Simulation summary

Crystal & Space group & Functional & Remark & E_f [eV atom⁻¹] & measured \\
\hline
spinel cadmium aluminum oxide & - & SCAN+rVV10 & - & -2.81 & formation enthalpy = -1917 kJ/mol (298 K, Kubaschewski's thermochemical tables) \\
PtZn5Co3 & No. 44 & PET-OMat-S (machine-learned potential) & - & -0.07 & - \\
Ti6ZnAs2 & P-62m & PBEsol & - & -0.64 & - \\
MgLaRu & No. 189 & MACE-MPA-0 (machine-learned potential) & - & -0.21 & - \\
BaCa2Mg2In2 & No. 166 & MS-B86bl & doubtful: it includes the strain energy of another functional's geometry & -0.30 & - \\
Ru8GeSi7 & No. 123 & r2SCAN & - & -0.59 & - \\
CrTiHfN3 & No. 156 & HSE06 & not the ground state; doubtful: it includes the strain energy of another functional's geometry & -1.37 & - \\
Mg3Rh2Zn4 & No. 12 & HSE06 & doubtful: it includes the strain energy of another functional's geometry & -0.41 & - \\
MgSc2Hf & No. 166 & HSE06 & doubtful: it includes the strain energy of another functional's geometry & 0.01 & - \\
FePtMn6 & No. 187 & PET-OMat-S (machine-learned potential) & - & -0.09 & - \\
Ti5TaCo4 & No. 123 & r2SCAN+rVV10 & doubtful: it includes the strain energy of another functional's geometry & -0.33 & - \\
Zr2I5Br & Amm2 & r2SCAN-L & doubtful: it includes the strain energy of another functional's geometry & -1.32 & - \\